DFT results

| crystal | space group | system | experiment | method | atomic volume [Å³ per atom] |
|---|---|---|---|---|---|
| tetragonal AlMoTaTi3 | I4/mmm | - | - | HISS | 16.5 |
| monoclinic ordered WS1.5Te0.5 | Pm | - | - | HSE06+D3(BJ) | 18.5 |
| tetragonal BCoLuN | P4/nmm | - | - | DFT (LDA) | 10.3 |
| trigonal C3Ta3VW2 | P3m1 | - | - | DFT-r2SCAN | 12.9 |
| B3 OZn | - | -0.8% uniaxial strain along [110] | unstrained OZn (P63mc): volume = 11.90 Å³/atom (293 K, diffraction) | Tersoff (force field) | 11.8 |
| Pb2CdI6 | P-31m | - | - | r²SCAN+rVV10 | 40.7 |
| rhombohedral Al5BiP3Sb | R3m | - | - | r²SCAN+rVV10 | 24.1 |
| rhombohedral C5Mo2Si2Ti | R3m | +2% biaxial strain in the (0001) plane | - | PET-OMAD-S (machine-learned potential) | 12.0 |
| tetragonal Hf2N3Ti | I4/mmm | - | - | OFR2 | 10.9 |
| moganite (O2Si) | - | +1.5% biaxial strain in the (010) plane | unstrained O2Si (C2/c): volume = 12.67 Å³/atom (298 K, diffraction) | MACE-MPA-0 (machine-learned potential) | 14.2 |
| Mg2Rh4GaSi | P4/mmm | - | - | MACE-MPA-0 (machine-learned potential) | 14.0 |
| orthorhombic O8PbSi2Sn | Cmmm | - | - | DFT-r2SCAN | 10.3 |
| trigonal As2CaLaNi2 | P-3m1 | - | - | DFT-HSE06 | 19.8 |
| MgCu2SiOTe3 | Cm | - | - | DFT-r2SCAN | 22.5 |
| orthorhombic ordered In0.25Ga0.5Al0.25As | Pmm2 | +2.4% biaxial strain in the (100) plane | - | r²SCAN+D3(BJ)-ATM | 24.7 |
| tetragonal AgCoHf4 | P4/mmm | - | - | DFT-r2SCAN | 19.1 |
| PdGe | P213 | - | PdGe (Pnma): volume = 15.75 Å³/atom (diffraction) | DFT-PBEsol | 15.4 |
| monoclinic ordered Cs0.5Rb0.5TlHgS2 | P2 | +1% biaxial strain in the (001) plane | - | r²SCAN+D4 | 34.1 |
| tetragonal GeRu2Ti | P4/mmm | - | - | PET-OMAD-S (machine-learned potential) | 13.6 |
| orthorhombic AsB2P | Pmc2_1 | +1.2% biaxial strain in the (001) plane | - | DFT-HSE06 | 12.8 |
| Hf2Ti3VIn2C2 | Fmmm | - | - | DFT-HSE06 | 15.8 |
| orthorhombic Au3Mg5 | Cmmm | - | - | DFT-PBEsol | 18.1 |
| hexagonal B6Hf2Y | P6/mmm | - | - | DFT-PBEsol | 10.4 |
| orthorhombic Ga3Hf2Zr | Cmmm | +2.25% biaxial strain in the (001) plane | - | r²SCAN+SOC | 18.7 |
| trigonal Mg5P4Sr | P-3m1 | - | - | optB88-vdW | 21.7 |
| CuGaSn2O6 | R3 | - | - | DFT-HSE06 | 11.3 |
| monoclinic ordered SrCd2Al0.5In0.5Si | C2 | at 0.5 GPa | - | DFT-HSE06 | 23.9 |
| trigonal IrNi3Pt5 | P31m | - | - | DFT-PBEsol | 13.6 |
| trigonal As2Ca2Sr | P-3m1 | -2.4% biaxial strain in the (0001) plane | - | PET-OMat-S (machine-learned potential) | 30.4 |
| cubic Bi2Pd | Pa-3 | - | Bi2Pd (I4/mmm): volume = 24.46 Å³/atom (diffraction) | SevenNet-l3i5 (machine-learned potential) | 26.3 |
| ThNF | R-3m | +0.75% biaxial strain in the (0001) plane | - | SevenNet-0 (machine-learned potential) | 15.9 |
| monoclinic Co2NiP6Si3 | C2 | +2.4% biaxial strain in the (010) plane | - | DFT-PBEsol | 16.6 |